Computed values

SevenNet-l3i5 (machine-learned potential) run on Tl2DyCuCl6 (Fm-3m, no. 225) (remark: without LO-TO splitting) finished: ω_max(Γ) = 294 1/cm
r2SCAN+rVV10 run on NbZrN2 (P3m1, no. 156), +1.5% [0001]/[1-100] shear strain finished: computed band gap = 0.00 eV
rSCAN run on CoNi2Si6 (P-3m1, no. 164) finished: mean density of states in a window of roughly ±0.2 eV centred on EF = 0.163 states/eV per atom
PBEsol run on Co6Pd (C2/m, no. 12), -2.4% isotropic strain within the (001) plane finished: mean atomic volume = 10.8 Å³ per atom
rSCAN run on NaIn3 (Pm-3m, no. 221) (remark: doubtful) finished: ⟨vF⟩ = 10.29 10⁵ m/s
PBE+D3(BJ) run on WMoSSe3 (P3m1, no. 156), -2.25% isotropic strain within the (0001) plane finished: εzz (z normal to the (0001) plane) = 0.879 %
PBE run on ordered Sn0.5Si0.5O2 (Fmmm, no. 69) finished: computed band gap = 2.16 eV
PBEsol run on Mg2GeZnO4 (P4mm, no. 99) finished: E_f = -1.86 eV atom⁻¹
PW91 run on Pb2SO5 (C2/m), -1% biaxial strain in the (001) plane finished: E(ε) − E(0) = 1.098 meV/atom, average of the two in-plane principal stresses (tension taken as positive) = -0.862 GPa
PBE run on Pd3Fe (Fm-3m, no. 225) finished: mean atomic volume = 14.9 Å³ per atom
HSE06@PBE run on cinnabar-type mercury(II) oxide, +1.5% isotropic strain within the (0001) plane finished: computed smallest valence-to-conduction band gap at the same k-point = 2.445 eV
PBEsol run on ScCuS2 (P3m1), -1.6% uniaxial strain along [0001] finished: computed smallest valence-to-conduction band gap at the same k-point = 1.485 eV; vs experiment: unstrained ScCuS2 (P3m1): smallest direct gap 2.3 eV (optical absorption)
SevenNet-l3i5 (machine-learned potential) run on ZrTa2Si6 (C222, no. 21), -1.6% isotropic strain within the (010) plane finished: E(ε) − E(0) = 9.037 meV/atom, average of the two in-plane principal stresses (tension taken as positive) = -6.057 GPa
PBEsol run on ordered SnSe0.25Te0.75 (P4/mmm, no. 123), -1.5% isotropic strain within the (001) plane finished: average of the two in-plane principal stresses (tension taken as positive) = -2.369 GPa
PBE run on Nb3W2Mo (P3m1), +1.6% uniaxial strain along [11-20] finished: cell length a = 4.570 Å, unit-cell edge length c = 5.574 Å, mass density = 12.10 g/cm³, mean NN distance = 2.769 Å, shortest W–neighbor distance in the first coordination shell = 2.766 Å, longest W–X distance (X = first-shell neighbor) = 2.827 Å
PBEsol run on BiFeO3 (BFO) (R3m, no. 160), at 12 gigapascals (remark: doubtful) finished: maximum site-projected spin moment = 2.210 Bohr magnetons; vs experiment: BiFeO3 (perovskite, R3c) at ambient pressure: ordered moment 3.7 μB (for Fe, neutron diffraction)
RPBE run on YInN2 (P4/mmm, no. 123) finished: lowest zone-center optical phonon frequency (negative if imaginary) = 115.0 1/cm
HSE06@PBE run on W4S5Se3 (P3m1), -1% biaxial strain in the (0001) plane finished: computed smallest valence-to-conduction band gap at the same k-point = 1.915 eV
LDA run on InGa2As2Sb (P3m1, no. 156) finished: cell length a = 4.178 Å, unit-cell edge length c = 10.25 Å, mass density = 5.636 g/cm³, mean NN distance = 2.509 Å, shortest As–neighbor distance in the first coordination shell = 2.421 Å, longest As–X distance (X = first-shell neighbor) = 2.618 Å
CHGNet 0.3.0 (machine-learned potential) run on Li2MgMn3O8 (R-3m) finished: mean atomic volume = 10.3 Å³ per atom
r2SCAN run on orthorhombic chromium orthovanadate finished: maximum site-projected spin moment = 2.850 Bohr magnetons; vs experiment: ordered moment 2.1 μB (for Cr, 4.2 K)
PBEsol run on AsSbSe2Te, atomically thin sheet finished: mean NN distance = 2.760 Å, thickness t measured between outermost atomic centres = 6.914 Å, cell length a = 3.950 Å, average As-site bond length (6 nearest neighbors) = 2.796 Å
MACE-MPA-0 (machine-learned potential) run on CdMnGeO4 (Imma) finished: G_Hill = 49.80 GPa, modulus of elasticity (Hill average) = 132.5 GPa
LDA run on PbSnP2 (P-6m2, no. 187) finished: mean atomic volume = 26.1 Å³ per atom